- tetragonal HfO2: GGA-PBE a-axis lattice constant 3.589 Å, unit-cell parameter c 5.229 Å
- HfZr2TiO8 (Fmm2), Cl substituting for O (4-fold site), 1 in 16: r2SCAN meta-GGA a-axis lattice constant 7.217 Å, b-axis length 7.439 Å, unit-cell parameter c 10.82 Å, mean separation between the doped site and its nearest neighbour (NN) 2.544 Å, lattice volume change on a per-atom basis 8.711 %
- FeNbSe4 (P-6m2, No. 187): rev-vdW-DF2 a-axis lattice constant 3.391 Å, unit-cell parameter c 12.22 Å
- TaNb2N3 (R32, No. 155), B_{N} defect, -1% (0001) epitaxial strain, dopant fraction 1/12: GGA-PBEsol a-axis lattice constant 5.026 Å, unit-cell parameter c 8.630 Å, average distance from the dopant site to its 6 nearest neighbors 2.220 Å, lattice volume change on a per-atom basis 0.118 %
- CaCdBiF (P4/nmm, No. 129), Sn_{Bi} defect, site fraction 1/8: r2SCAN meta-GGA a-axis lattice constant 4.352 Å, unit-cell parameter c 9.577 Å, average distance from the dopant site to its 4 nearest neighbors 2.896 Å, lattice volume change on a per-atom basis -0.396 %
- La2Zn17 (R-3m, No. 166): r2SCAN meta-GGA a-axis lattice constant 9.023 Å, unit-cell parameter c 13.16 Å; vs lab value: a = 9.132, c = 13.334 Å (diffraction)
- TiSi (Cmmm, No. 65), +0.8% biaxial strain in the (010) plane: GGA-PBEsol a-axis lattice constant 3.660 Å, b-axis length 4.063 Å, unit-cell parameter c 3.816 Å
- Zn2SeTe (R3m): r2SCAN meta-GGA a-axis lattice constant 4.170 Å, unit-cell parameter c 20.41 Å, mass per unit volume 5.467 g/cc, mean nearest-neighbour distance 2.504 Å, minimum atomic pair distance r_min 2.451 Å
- gamma-MoC (P-6m2, No. 187), Mn_{Mo} defect, site fraction 1/18: GGA-PBEsol a-axis lattice constant 2.882 Å, unit-cell parameter c 2.794 Å, average distance from the dopant site to its 6 nearest neighbors 2.127 Å, lattice volume change on a per-atom basis -1.152 %
- Ag3Cu3Sn2 (Pm, No. 6), Ni_{Ag} defect (site 1 of 3), doped with 8.33% nickel: GGA-PBEsol a-axis lattice constant 4.998 Å, b-axis length 4.481 Å, unit-cell parameter c 5.649 Å, average distance from the dopant site to its 12 nearest neighbors 2.779 Å, lattice volume change on a per-atom basis -1.546 %
- antifluorite Li2Se: r2SCAN meta-GGA a-axis lattice constant 5.975 Å, mass per unit volume 2.892 g/cc, mean nearest-neighbour distance 2.587 Å, minimum atomic pair distance r_min 2.587 Å; vs lab value: a = 6.017 Å (295 K), density = 2.83 g/cm³ (fluorite, X-ray)
- PdAu (R-3m, No. 166), Pt_{Pd} defect, +0.8% biaxial strain in the (0001) plane (cubic {111}), 1 in 16 substituted: GGA-PBEsol a-axis lattice constant 2.840 Å, unit-cell parameter c 13.61 Å, average distance from the dopant site to its 12 nearest neighbors 2.819 Å, lattice volume change on a per-atom basis 0.045 %
- ScNiSi (Pnma, No. 62), Hf_{Sc} defect, doped with 25% hafnium: GGA-PBE a-axis lattice constant 6.427 Å, b-axis length 3.999 Å, unit-cell parameter c 6.963 Å, average distance from the dopant site to its 16 nearest neighbors 2.982 Å, lattice volume change on a per-atom basis -0.446 %
- YGa2, slab model of the (11-20) surface, thickness ≈ 8 Å: GGA-PBE a-axis lattice constant 4.106 Å, b-axis length 7.334 Å, mean nearest-neighbour distance 2.729 Å, distance between the outermost atomic planes 6.904 Å
- InAlS3 (R32, No. 155): GGA-PBE a-axis lattice constant 6.385 Å, unit-cell parameter c 17.10 Å
- SnSi6C (P1, No. 1), Mg_{Sn} defect, site fraction 1/4: GGA-PBEsol a-axis lattice constant 3.539 Å, b-axis length 6.369 Å, unit-cell parameter c 6.716 Å, average distance from the dopant site to its 4 nearest neighbors 2.733 Å, lattice volume change on a per-atom basis -2.037 %
- Sn2GeSi5 (Cm), Al substituting for Si (site 1 of 3), 20% Al: GGA-PBEsol a-axis lattice constant 8.270 Å, b-axis length 8.267 Å, unit-cell parameter c 5.648 Å, average distance from the dopant site to its 4 nearest neighbors 2.529 Å, lattice volume change on a per-atom basis 1.900 %
- Ga3PAs2 (P3m1, No. 156), Sn_{P} defect, site fraction 1/4: GGA-PBEsol a-axis lattice constant 3.978 Å, unit-cell parameter c 9.831 Å, average distance from the dopant site to its 4 nearest neighbors 2.571 Å, lattice volume change on a per-atom basis 3.015 %
- Ti2Ga (P6_3/mmc, No. 194): GGA-PBEsol a-axis lattice constant 4.475 Å, unit-cell parameter c 5.387 Å, mass per unit volume 5.882 g/cc, mean nearest-neighbour distance 2.620 Å, minimum atomic pair distance r_min 2.584 Å; vs lab value: a = 4.51, c = 5.5 Å (B8_2)
- TiTaSi4 (F222, No. 22): GGA-PBEsol a-axis lattice constant 4.776 Å, b-axis length 8.248 Å, unit-cell parameter c 8.560 Å
- Ag3CuNi2Sn2 (Amm2, No. 38): GGA-PBEsol a-axis lattice constant 4.430 Å, b-axis length 5.822 Å, unit-cell parameter c 9.654 Å
- orthorhombic BaPbO3: r2SCAN meta-GGA a-axis lattice constant 6.053 Å, b-axis length 8.547 Å, unit-cell parameter c 6.128 Å; vs lab value: a = 6.02, b = 6.063, c = 8.501 Å (orthorhombic distorted perovskite, ceramic, 300 K, Ibmm setting, X-ray powder diffraction, on the paper's own axes)
- LuSi2NbO8 (I-4m2, No. 119), Ge_{Si} defect (site 1 of 2), site fraction 1/8: GGA-PBE a-axis lattice constant 6.669 Å, unit-cell parameter c 6.009 Å, average distance from the dopant site to its 4 nearest neighbors 1.760 Å, lattice volume change on a per-atom basis 0.958 %
- Al2In2BP5 (Cm, No. 8): r2SCAN meta-GGA a-axis lattice constant 12.75 Å, b-axis length 3.824 Å, unit-cell parameter c 9.464 Å, mass per unit volume 3.675 g/cc, mean nearest-neighbour distance 2.254 Å, conventional unit-cell parameter β 118.4 deg